ordered Cs0.5Rb0.5MgP (P4mm)
functional: DD-r2SCANH
theoretical E_g: 2.69 eV

CaCuF6 (R-3), biaxial ε_∥ = +1.6%, (0001) plane
functional: PBEsol
remark: doubtful: the average over energy may be far from the value at the Fermi level itself, and can even change the other way
near-Fermi-level density of states (DOS, window half-width ≈ 0.2 eV): 0.666 states/eV per atom

TaPt2 (Cmcm), sheared by +3% between the [001] and [100] axes
functional: optB86b-vdW
near-Fermi-level density of states (DOS, window half-width ≈ 0.2 eV): 0.406 states/eV per atom

HfTi3CN3 (Pm-3m), at the lattice parameters of HfZr3CN3
functional: HSE03
near-Fermi-level density of states (DOS, window half-width ≈ 0.2 eV): 0.403 states/eV per atom

Li2O (P4_2/mnm), +3% equibiaxial strain in (001), other strain components zero
functional: HSE06+BSE
ground-state direct-exciton binding energy: 0.691 eV
E_X (lowest bright state): 4.055 eV
refractive index at λ = 589 nm from the Bethe–Salpeter equation: 1.894
experiment: unstrained Li2O (Fm-3m): refractive index 1.64 (at 590 nm)

AgTlTe (Pnma)
functional: PBEsol
Voigt–Reuss–Hill shear modulus: 11.90 GPa
polycrystalline Young's modulus (Hill): 32.86 GPa
Poisson's ratio ν_H in the Hill approximation: 0.381
longitudinal acoustic velocity (polycrystalline average): 2.609 km/s
isotropic aggregate V_S: 1.145 km/s

Pb2CuO4 (I4/mmm)
functional: WC
near-Fermi-level density of states (DOS, window half-width ≈ 0.2 eV): 0.414 states/eV per atom

Ba4PI4Br (C2/m), biaxial ε_∥ = -1.6%, (100) plane
functional: r²SCAN
length of lattice vector a: 21.50 angstrom
lattice parameter b: 4.766 angstrom
unit-cell parameter c: 9.126 angstrom
crystal density: 4.279 g/cc
average nearest-neighbor distance: 3.331 angstrom
shortest I–neighbor distance in the first coordination shell: 3.390 angstrom

LuWO4 (Cmmm)
functional: MACE-MPA-0 (machine-learned potential)
Voigt–Reuss–Hill shear modulus: 76.77 GPa
polycrystalline Young's modulus (Hill): 202.0 GPa
Poisson's ratio ν_H in the Hill approximation: 0.316
longitudinal acoustic velocity (polycrystalline average): 5.638 km/s
isotropic aggregate V_S: 2.927 km/s
elastic-constant Debye temperature T_D: 414.1 K

ZrNi2Ge (P6_3/mmc)
functional: PBEsol
bulk modulus: 180 GPa

TiV2S3Se3 (P3m1)
functional: HSE06+D3(BJ)
near-Fermi-level density of states (DOS, window half-width ≈ 0.2 eV): 0.105 states/eV per atom
near-E_F spin polarization: 62.81 %
maximum site-projected spin moment: 1.287 Bohr magnetons

Co2C (Pnnm), biaxial ε_∥ = -1.5%, (001) plane
functional: WC
near-Fermi-level density of states (DOS, window half-width ≈ 0.2 eV): 0.908 states/eV per atom

InNbO4 (Pnc2), biaxial ε_∥ = +2.4%, (001) plane
functional: r2SCAN+D3(BJ)
static ε_r: 21.5

TiTaNbAl (F-43m)
functional: LDA
bulk modulus: 170 GPa

SrO2 (C2/c)
functional: TPSS
theoretical E_g: 3.36 eV

AlB2-type NbB2 (P6/mmm), +1.2% shear strain between [11-20] and [0001]
functional: HSE06
lowest optical phonon frequency at Γ (imaginary shown as negative): 428.3 cm^-1

Ba2Mn2FeCoP4 (C222)
functional: r²SCAN
average volume per atom: 18.0 A^3/atom

BeZn2CdSeTe3 (Pm)
functional: HSE06
remark: doubtful: it includes the strain energy of another functional's geometry
BeZn3SeTe3–BeCd3SeTe3 mixing energy (Amm2 endmembers as reference): 12.64 meV atom⁻¹

TiAuAl (P-62m), at the lattice parameters of TiIrAl
functional: HSE06
theoretical E_g: 0.00 eV

WMo5 (Cmmm)
functional: optPBE-vdW
average volume per atom: 16.0 A^3/atom

Sr2CuZn (R3m)
functional: r²SCAN
remark: without LO-TO splitting
highest Γ-point phonon frequency: 168 cm^-1

ordered Ga0.5In0.5F2 (C2/c)
functional: PBEsol
formation energy per atom: -2.32 eV atom⁻¹

HgO (R3m), at the lattice parameters of CdO
functional: MS2
theoretical E_g: 0.00 eV
experiment: unstrained HgO (Pnma): band gap 2.2 eV (at an unstated temperature)

Ti3Ni2Ag3 (P-62m)
functional: MACE-MPA-0 (machine-learned potential)
bulk modulus: 114 GPa

ordered Rb0.5K0.5MgSb (P4mm)
functional: PBEsol
theoretical minimum direct band gap: 1.250 eV

Cu2AsTe (P-6m2)
functional: HSE06
formation energy per atom: 0.06 eV atom⁻¹

rhombohedral BaTiO3 (R3m), under uniaxial strain of -2.4% in the [1-100] direction
functional: HSE06+BSE
ground-state direct-exciton binding energy: 0.414 eV
refractive index at λ = 589 nm from the Bethe–Salpeter equation: 2.449
experiment: unstrained BaTiO3 (P4mm): refractive index 2.4 (average)

epsilon-NiIn (P6/mmm)
functional: PET-OMat-S (machine-learned potential)
remark: without LO-TO splitting
highest Γ-point phonon frequency: 233 cm^-1

BaZnGa2Al (I-4m2)
functional: optPBE-vdW
formation energy per atom: -0.42 eV atom⁻¹

Na2Ga2O2SSe (Pm), -2% biaxial strain in the (001) plane
functional: HSE06
theoretical minimum direct band gap: 3.550 eV

Na2TeO3 (P321)
functional: r²SCAN
lowest optical phonon frequency at Γ (imaginary shown as negative): -52.13 cm^-1
average high-frequency dielectric constant: 2.954
direction-averaged n(0): 1.719
birefringence Δn (n_e − n_o): -0.096

YSc5WO12 (P1), biaxial ε_∥ = -2%, (001) plane
functional: r²SCAN
average volume per atom: 11.5 A^3/atom